Formula; Space group; Case; Theory; Remark; Result; experiment
ordered GaSe0.75S0.25; P3m1, No. 156; under uniaxial strain of +2% in the [1-100] direction; PBE+D3(BJ); -; electron band mass 0.12 m₀; -
AgPd2; Cmcm, No. 63; under an applied pressure of 8 GPa; PBE; -; volume per atom 15 Å³ per atom; -
Mn2SiV; Fm-3m, No. 225; -; BLYP; -; magnetic moment per atom 0.2 Bohr magnetons per atom; -
As2GeZn; P-4m2, No. 115; -; LDA; -; volume per atom 22 Å³ per atom; As2GeZn (I-42d): volume = 22.40 Å³/atom (diffraction)
AlCuSe2; Amm2, No. 38; (001) plane strained biaxially by -1%; rev-vdW-DF2; -; "average DOS within approximately ±0.2 eV of the Fermi level 0.190 states/eV per atom; ⟨vF⟩ 8.656 10⁵ m/s; E_strained − E_unstrained 2.574 meV atom⁻¹; mean in-plane stress σ∥ (positive = tensile) -2.023 GPa"; -
Bi2PbTe4; -; free-standing 2D crystal; HSE06; -; E_vac − E_CBM 4.4 eV; -
AsB4PSb2; P3m1, No. 156; -; HSE06; -; computed band-gap energy 0.9 eV; -
O2Ti; Pnma, No. 62; -; r²SCAN; -; computed band-gap energy 3.6 eV; O2Ti (TiO2(B)): band gap = 3.0 eV (n-type)
Hf2O8TiV; C222, No. 21; -; MACE-MPA-0 (machine-learned potential); -; lowest optical-branch frequency at the BZ center (negative for an imaginary mode) -163.6 cm^-1; -
calcite-type BInO3; -; -; PBEsol; -; volume per atom 11 Å³ per atom; volume = 10.36 Å³/atom (296 K, diffraction)
Mn2Rh3Ni3; P-4m2; -; MACE-MPA-0 (machine-learned potential); -; "Hill shear modulus 98.98 GPa; VRH-averaged elastic modulus E 253.7 GPa; elastic constant C11 282.3 GPa; elastic constant C12 156.6 GPa; elastic constant C13 145.5 GPa; elastic constant C33 282.6 GPa"; -
Ti2Si3C5; R3m; +3% biaxial strain in the (0001) plane; PBE; doubtful; electron band mass 0.94 m₀; -
Nb3O9Pb2Sn; P-3m1, No. 164; (0001) plane strained biaxially by -0.8%; r²SCAN; -; lattice strain perpendicular to the (0001) planes 1.392 %; -
GaInN3Y; Cm, No. 8; -; PBEsol; -; "crystal density 5.965 g/cm^3; nearest-neighbor distance averaged over all atoms 2.048 Å; lattice parameter a 6.065 Å; unit-cell parameter b 10.53 Å; unit-cell edge length c 5.499 Å; lattice angle β of the conventional cell 90.28 degrees"; -
Mn2SeTe; P3m1; on the lattice of Zn2SeTe; rev-vdW-DF2; -; magnetic moment per atom 2.4 Bohr magnetons per atom; -
Co4NiSi10; R-3m; -3% biaxial strain in the (10-10) plane; PET-OMat-S (machine-learned potential); -; "E_strained − E_unstrained 21.04 meV atom⁻¹; mean in-plane stress σ∥ (positive = tensile) -8.692 GPa"; -